1. rhombohedral YLuAsSb [R3m]: OFR2 E_form -1.42 eV per atom
2. tetragonal AlGa₆Mg [P4/mmm], at 2.5 GPa: r²SCAN+rVV10 density of states within about 0.2 eV of the Fermi energy 0.339 states/eV per atom
3. tetragonal Pd₄W₃V₅ [I4mm], 67% unlike-species pairs, I4mm ordering: PBEsol E_form -0.09 eV per atom
4. rhombohedral Pd₃Ca₂As [R3̄m]: PBEsol E_form -0.79 eV per atom
5. Mo3Al2C [P4132]: PET-MAD-S 1.6 (machine-learned potential) cell volume per atom 13.3 Å3/atom
6. orthorhombic Sn₄Pd [Ccce], +3% [100] uniaxial strain, lateral dimensions fixed: PBEsol (remark: doubtful) density of states within about 0.2 eV of the Fermi energy 0.422 states/eV per atom
7. orthorhombic NiIr₅ [Amm2]: BLYP density of states within about 0.2 eV of the Fermi energy 1.363 states/eV per atom
8. massicot (PbO), -0.8% [001] uniaxial strain: rev-vdW-DF2 electron band mass 0.33 m0
9. rhombohedral In₇PAs₄Sb₂ [R3m]: PET-MAD-S 1.6 (machine-learned potential) (remark: without LO-TO splitting) top zone-centre optical mode 311 cm⁻¹
10. LaCoZn3 [Pm-3m], at 5 GPa: PBEsol density of states within about 0.2 eV of the Fermi energy 0.765 states/eV per atom, maximum spin magnetic moment on a single atom 0.001 μ_B
11. trigonal Pt₃Ti₂ZrSi₃ [P3m1]: r2SCAN hole conductivity effective mass (directional harmonic mean) 0.625 m0
12. tetragonal Cr₅B₃ [I4/mcm], ε_biax = +0.75% in the (001) plane: HISS calculated band gap 0.00 eV; vs experiment: unstrained Cr5B3 (I4/mcm): band gap 0 eV (metallic, no gap)
13. TiVRh [P2/c], at 10 GPa: r2SCAN cell volume per atom 13.7 Å3/atom
14. AlMo [I41/amd]: PBEsol density of states within about 0.4 eV of the Fermi energy 0.358 states/eV per atom, relative total energy (C2/m phase taken as zero) -55.03 meV/atom
15. Ti5Ta [P-62m], -1.2% uniaxial strain along [0001]: r2SCAN unit-cell edge length a 5.094 Å, lattice constant c 4.643 Å, crystal density 6.688 g/cm³, mean distance to the closest neighbouring atom 2.873 Å, shortest Ta–X distance (X in the first shell) 2.870 Å, largest Ta–ligand distance in the first coordination shell 2.941 Å
16. TlAlPAs [I41md], on the lattice of InAlPAs: LDA (VWN) density of states within about 0.2 eV of the Fermi energy 0.367 states/eV per atom
17. orthorhombic Al₇Ni₅ [Amm2]: HSE12 density of states within about 0.4 eV of the Fermi energy 0.290 states/eV per atom
18. orthorhombic Sn₄Ag [Ccce]: SevenNet-l3i5 (machine-learned potential) (remark: without LO-TO splitting) top zone-centre optical mode 130 cm⁻¹
19. rhombohedral Ni₄Ca₄Si₃Ge [R3], ε_biax = +3% in the (0001) plane: r2SCAN lattice strain perpendicular to the (0001) planes -2.508 %
20. C15b Ni₄LuMg: r2SCAN calculated band gap 0.00 eV
21. monoclinic Zr₃Ca₂O₈ [C2/m]: r2SCAN E_form -3.62 eV per atom
22. orthorhombic Au₄RbFr₃ [Pmmm]: TASK hole conductivity effective mass (directional harmonic mean) 0.375 m0
23. monoclinic MnLuLi₂Se₄ [P2/m]: PET-OMat-S (machine-learned potential) lowest Γ-point phonon frequency excluding acoustic modes (imaginary reported as negative) -34.77 cm⁻¹
24. tetragonal MoSiC₂ [P4̄m2]: AM05 cell volume per atom 11.6 Å3/atom
25. orthorhombic HgCuAgGeSe₄ [Ama2]: N12 (remark: doubtful: it includes the strain energy of another functional's geometry) E_form -0.12 eV per atom
26. Cu7Sn3 [C2/m], +3% uniaxial strain along [001], other dimensions held: r2SCAN mean distance to the closest neighbouring atom 2.676 Å, shortest Sn–X distance (X in the first shell) 2.681 Å, largest Sn–ligand distance in the first coordination shell 3.100 Å
27. monoclinic Te₂SeSO₈ [Cm], +0.5% [010] uniaxial strain: GLLB-SC electron band mass 0.62 m0
28. monoclinic CdPbTe₂ [C2/m]: SevenNet-0 (machine-learned potential) modulus of rigidity (Hill average) 6.85 GPa, Hill-averaged Young's modulus 19.35 GPa, ν (Hill average) 0.413, longitudinal acoustic velocity (polycrystalline average) 2.495 km/s, transverse elastic wave velocity in the polycrystal 0.959 km/s, θ_D^el 101.9 K
29. orthorhombic V₅NbC₂As₂ [Amm2]: PBEsol cell volume per atom 12.2 Å3/atom
30. orthorhombic GaPtMo [Cmmm], +1% [100] uniaxial strain: LDA calculated band gap 0.00 eV
31. RbIr3O6 [C2/m]: PBEsol cell volume per atom 16.4 Å3/atom
32. MgCu2O3 [Pmmn]: r2SCAN cell volume per atom 9.9 Å3/atom; vs experiment: volume 9.94 Å³/atom (diffraction)